PET-OMAD-S (machine-learned potential) run on Sc4Rh8TlInAl2 (space group I4/mmm) finished: transverse speed of sound in a polycrystal = 2.839 km/s, elastic Debye temperature = 379.4 K
PBEsol run on La2PtAs2(10-10) surface (space group P63/mmc), 11.3 Å film finished: work function = 3.1 eV
PBEsol run on gamma′-NbCo3 finished: volume = 12 Å³/atom
rVV10 run on NbRu3(0001) surface (space group P63/mmc), 6.5 Å film (remark: doubtful: it includes the strain energy of another functional's geometry) finished: surface energy = 2.5 J/m2
LDA run on MgCu2Zn4 (space group R-3m), (0001) surface, 6.2 Å film (remark: doubtful) finished: density of states within about 0.2 eV of the Fermi level = 0.373 states/eV per atom
PBEsol run on SrLa4Pt4 (space group I4/m) (remark: without LO-TO splitting) finished: highest zone-center phonon = 127 cm-1
LAK run on MgO (space group Fm-3m), Au substituting for Mg, 1 in 16 finished: net spin moment of the cell = 1 μB, largest spin moment on one atom = 0.542 μB
HSE06 run on Fe2Pd6Ag(001) surface (space group C2/m), 7.6 Å film (remark: doubtful: it includes the strain energy of another functional's geometry) finished: surface energy = 1.7 J/m2
LDA run on MnAg7AuCu2 (space group Cm) finished: density of states within about 0.4 eV of the Fermi level = 0.314 states/eV per atom, spin polarisation near the Fermi level = -14.78 %, largest spin moment on one atom = 3.900 μB
r2SCAN+D3(BJ)-ATM run on CaScCu2Ga2(11-20) surface (space group P-3m1), 8.6 Å film finished: calculated band gap = 0.0 eV
PET-OMAD-S (machine-learned potential) run on SnGeBi2Se5 (space group Cm) (remark: without LO-TO splitting) finished: highest zone-center phonon = 169 cm-1
HSE06 run on β-Mn-type Mo3Al2C, Ge_C center, 1 in 4 finished: density of states within about 0.4 eV of the Fermi level = 0.450 states/eV per atom
PET-OMat-S (machine-learned potential) run on UMoB4 (space group Cmmm) finished: volume = 10 Å³/atom
TASK run on AsO2 (space group Pnma), sheet, 1 layer finished: calculated smallest direct gap = 5.061 eV
LDA run on KTlI2 (space group R-3m), Cd_Tl center, 1 in 7 finished: substitution energy = 1.4 eV
r²SCAN run on CaNi4O8 (space group R-3m), B_O center (site 1 of 2), 1 in 16 finished: lattice constant a = 5.789 Å, lattice constant c = 17.85 Å, mean distance from the doped site to its 3 nearest neighbours = 1.377 Å, change in volume per atom = 11.97 %
rVV10 run on Hf3SnSSe7 (space group P3m1), Va_Se⁰ center (site 5 of 7), 36-atom cell (remark: doubtful) finished: net spin moment of the cell = 0.140 μB, largest spin moment on one atom = 0.020 μB
r²SCAN run on ordered In0.5Ga0.25Al0.25Te (space group I-42m) finished: volume = 31 Å³/atom
HSE06 run on PtO2 (space group Pa-3) finished: calculated smallest direct gap = 1.538 eV
r²SCAN run on Ti4CP2N (space group P-3m1) finished: lattice constant a = 3.173 Å, lattice constant c = 11.34 Å, density = 4.690 g/cm³, mean distance to the nearest neighbour = 2.240 Å, shortest distance between two atoms = 2.147 Å
r²SCAN run on TaNb2AlB8 (space group P6/mmm), W_Ta center, 1 in 4 finished: density of states within about 0.4 eV of the Fermi level = 0.248 states/eV per atom
PBEsol run on Bi2Sb2S3Te3, neutral Bi vacancy in a sheet, 20-atom cell (remark: doubtful) finished: work function = 5.4 eV
HSE06 run on SrCuSeF (space group P4/nmm), Sb_Se center, 1 in 8 (remark: doubtful) finished: net spin moment of the cell = 1 μB
r2SCANh run on zincblende AlAs (space group F-43m), Ni_Al center, 1 in 16 finished: calculated widest gap near the Fermi level = 0.944 eV, calculated gap between filled and empty levels = 0.742 eV, net spin moment of the cell = 3 μB, largest spin moment on one atom = 1.423 μB [experimental value: undoped AlAs (F-43m): band gap = 2.16 eV]